| compound | space group | observed | functional | remark | calculated bandgap energy [eV] |
|---|---|---|---|---|---|
| dysprosium tin sulfide (Dy2SnS5) | #55 | - | hybrid DFT (HSE06) | 4f levels left out | 0.97 |
| BiBaO2Cl | #63 | band gap 3.71 eV (powder, UV-vis diffuse reflectance) | DD-r2SCANH with spin-orbit coupling | - | 5.10 |
| VSb7As24Te48 | #8 | - | r2SCAN+rVV10 | - | 0.00 |
| HgZnGeS4 | I-4 | - | hybrid DFT (HSE06) | - | 2.46 |
| Cs2Th3Te6 | C2/m | - | DFT-PBEsol | - | 0.00 |
| calcium zinc oxide (Ca5ZnO6) | #12 | - | hybrid DFT (HSE06) | - | 5.13 |
| calcium silver copper selenide (Ca7Ag16CuSe16) | #8 | - | r2SCANh | - | 0.00 |
| Cd2OS | #122 | - | hybrid DFT (HSE06) | - | 1.32 |
| thallium cadmium hafnium fluoride (TlCdHfF7) | #63 | - | DD-RSH-CAM with spin-orbit coupling | - | 8.16 |
| mercury indium selenide (HgIn2Se3) | #12 | - | hybrid DFT (HSE06) | - | 1.84 |
| beta-platinum dioxide | #58 | PtO2 (P-3m1): band gap 1.8 eV (nanostructure, quoted from Jin et al.) | hybrid DFT (HSE06) | - | 2.04 |
| scandium titanium nitride (Sc4TiN4) | #87 | - | hybrid DFT (HSE06) | - | 0.00 |
| Cd7Mg8PbSe8S8 | #8 | - | HSEsol | - | 2.03 |
| CuBe2GaSe4 | I-4 | - | r2SCAN+rVV10 | - | 1.77 |
| NiSb2O6 | P42/mnm | NiSb2O6 (tetragonal trirutile, P42/mnm): band gap 3.2 eV (powder, nanostructure, UV-vis absorption) | DFT (r2SCAN) | - | 1.15 |
| scandium chromium iridium oxide (Sc17CrIr6O36) | #1 | - | hybrid DFT (HSE06) | - | 3.34 |